We ran SevenNet-l3i5 (machine-learned potential) on K₃O₄F (space group I4/mmm) and found that its elastic constant C44 is 7.49 GPa, its Poisson's ratio (Hill average) is 0.267, its longitudinal speed of sound in a polycrystal is 3.928 km/s, its transverse speed of sound in a polycrystal is 2.213 km/s and its elastic Debye temperature is 276.1 K.
When In₂Al₄N₃As₃ (space group P3m1) is calculated with hybrid DFT (HSE06), the density of states within about 0.4 eV of the Fermi level is 0.030 states/eV per atom.
We ran hybrid DFT (HSE06) on K₃SH (space group Pm-3m) and found that its energy of formation is -0.68 eV per atom.
When RuCu (space group P4/nmm) is calculated with DFT (PBEsol), the energy of formation is 0.16 eV per atom.
When Heusler ZrPd2Al (space group Fm-3m) is calculated with hybrid DFT (HSE06), the volume is 16.5 Å³ per atom.
We ran DFT (PBEsol) on In2Al2PAs3 (space group P-4m2) (-1% biaxial strain in the (110) plane) (remark: without LO-TO splitting) and found that its top optical phonon is 367 cm⁻¹.
As measured, N2 (Pa-3) at ambient pressure has a highest zone-centre phonon of 2328 cm⁻¹ (Raman). We ran PBEsol+D3(BJ) on N (space group P42/mnm) (at 3 GPa) (remark: without LO-TO splitting) and found that its top optical phonon is 2444 cm⁻¹.
When HfZr₂ (space group P6/mmm) (-1% biaxial strain parallel to (0001)) is calculated with r2SCAN+SOC, the volume is 22.3 Å³ per atom.
Experimentally, LiNbO3 (R3c) has an electronic permittivity of 4.5 (single crystal, at 1060 nm, square of refractive index at 1.06 um), a refractive index of 2.2 (at 1060 nm, 298 K) and a size of the birefringence of 0.09 (single crystal, at 589 nm). When ilmenite-type LiNbO₃ (space group R-3) is calculated with DFT (r2SCAN), the lowest optical phonon at the zone centre (negative if imaginary) is 173.6 cm⁻¹, the mean electronic relative permittivity is 4.152, the long-wavelength refractive index (mean over directions) is 2.038 and the birefringence (extraordinary less ordinary index) is -0.387.
We ran hybrid DFT (HSE06) on AuSeO₃ (space group P2₁/m) and found that its calculated band gap is 0.00 eV.
We ran MACE-MPA-0 (machine-learned potential) on Sr2Ni4Si3Ge (space group Amm2) and found that its volume is 17.2 Å³ per atom.
We ran optB88-vdW on Sn₃Si₂ (space group I4₁/amd) and found that its lowest optical phonon at the zone centre (negative if imaginary) is 37.34 cm⁻¹.
When Ag₂ZnSiO₄ (space group I-42m) is calculated with DFT (r2SCAN) (remark: without LO-TO splitting), the top optical phonon is 876 cm⁻¹.
When Bi2SbS (space group R-3m) is calculated with DFT (PBEsol) (remark: without LO-TO splitting), the top optical phonon is 166 cm⁻¹.
When RbY2TlS4 (space group P-6m2) is calculated with PET-OMat-S (machine-learned potential), the energy of formation is -1.70 eV per atom.
When Zn₄Se₃Te (space group I-42m) is calculated with Stillinger-Weber (force field), the bulk modulus is 72 GPa.
We ran optB88-vdW on Ru₄NiAl₅ (space group P4/mmm) and found that its volume is 13.3 Å³ per atom.
When MnPtO₃ (space group R-3) is calculated with SCAN (remark: doubtful: it includes the strain energy of another functional's geometry), the energy of formation is -1.26 eV per atom.
We ran rSCAN on CuInSb (space group P4/nmm) and found that its volume is 22.2 Å³ per atom.
We ran hybrid DFT (HSE06) on Co2AlSi2 (space group P-3m1) (+3% biaxial strain in the (0001) plane) and found that its lowest optical phonon at the zone centre (negative if imaginary) is 189.8 cm⁻¹.
When IrInS (space group Pmn2₁) is calculated with MS2, the energy of formation is -0.24 eV per atom.
We ran hybrid DFT (HSE06) on GaB₃As₂PSb (space group Cm) and found that its mean electron mass is 0.30 electron masses.
When SrCaNBr (space group P2/m) is calculated with DFT (PBEsol), the volume is 22.1 Å³ per atom.
Experimentally, unstrained GaS (P63/mmc) has a smallest direct gap of 3.05 eV. When beta-GaS (space group P63/mmc) (+3% uniaxial strain along [11-20], other dimensions held) is calculated with DD-PBE0, the calculated smallest direct gap is 2.521 eV.
When Na₂CuPS₄ (space group I-4) (cell parameters taken from Ag₂CuPS₄) is calculated with DFT (r2SCAN), the mean electronic relative permittivity is 4.881, the long-wavelength refractive index (mean over directions) is 2.209 and the birefringence (extraordinary less ordinary index) is 0.175.
We ran PET-MAD-S 1.6 (machine-learned potential) on CdSc₃Ag₂ (space group P4/mmm) and found that its lowest optical phonon at the zone centre (negative if imaginary) is 77.31 cm⁻¹.
When Rb₂LaScS₄ (space group P-3m1) is calculated with PET-MAD-S 1.6 (machine-learned potential), the lowest optical phonon at the zone centre (negative if imaginary) is 47.45 cm⁻¹.
We ran DFT (PBEsol) on ZrTi₃Cu₄ (space group P4mm) and found that its bulk modulus is 140 GPa.
We ran LAK on In₂BiSb (space group P-4m2) and found that its calculated band gap is 0.00 eV.
When Ir₂CuAl (space group P4mm) (cell parameters taken from Ag₂CuAl) is calculated with DFT (r2SCAN), the density of states within about 0.2 eV of the Fermi level is 0.867 states/eV per atom, the mean Fermi velocity is 3.150 10⁵ m/s, the Drude plasma energy (mean over directions) is 4.631 eV, the Drude plasma energy (in the basal plane) is 5.281 eV, the Drude plasma energy (along c) is 2.928 eV and the resistivity times mean free path, ρλ (mean over directions) is 9.837 10⁻¹⁶ Ω m².
When NaLa₂TaS₄O₂ (space group P1) is calculated with DFT (r2SCAN), the lattice constant a is 5.985 Å, the lattice constant b is 6.595 Å, the lattice constant c is 6.700 Å, the density is 4.960 g/cm³ and the mean distance to the nearest neighbour is 2.294 Å.
When unstrained Mn (I-43m) is measured, the volume is 12.21 Å³/atom (298 K, diffraction). When Mn (space group R-3m) (-2% biaxial strain parallel to (0001)) is calculated with hybrid DFT (HSE06), the volume is 9.9 Å³ per atom.